Crystal & Symmetry & Case & Method & Result & experiment \\
\hline
NaCd & Pmmn & - & DFT (PBEsol) & density of states within about 0.2 eV of the Fermi level 0.388 states/eV per atom & - \\
(010)-oriented TiSi surface & Cmmm & 16.5 Å thick film & DFT (PBE) & density of states within about 0.2 eV of the Fermi level 0.639 states/eV per atom & - \\
PdAg$_3$ & I4/mmm & - & DFT (PBE) & density of states within about 0.2 eV of the Fermi level 0.291 states/eV per atom; mean Fermi velocity 10.03 10⁵ m/s & - \\
B2 MgDy & - & - & DFT (PBEsol) & density of states within about 0.2 eV of the Fermi level 8.619 states/eV per atom; mean Fermi velocity 0.441 10⁵ m/s; spin polarisation near the Fermi level -85.82 %; largest spin moment on one atom 4.649 μB & ordered moment 6 μB (powder, for Dy, neutron diffraction) \\
(010)-oriented ordered Ga$_{0.4}$Al$_{0.6}$ surface & Immm & 4.1 Å thick film & rSCAN & density of states within about 0.2 eV of the Fermi level 0.550 states/eV per atom & - \\
(100)-oriented Pd$_4$S surface & P$\bar{4}$2$_1$c & 10.2 Å thick film & DFT (r2SCAN) & density of states within about 0.2 eV of the Fermi level 0.787 states/eV per atom & - \\
(11$\bar{2}$0)-oriented TaRu surface & R$\bar{3}$m & 8.7 Å thick film & DFT (PBE) & density of states within about 0.2 eV of the Fermi level 1.074 states/eV per atom & - \\
(010)-oriented PtNiGe$_2$ surface & P2$_1$/m & 3.6 Å thick film & DFT (PBE) & density of states within about 0.2 eV of the Fermi level 0.496 states/eV per atom & - \\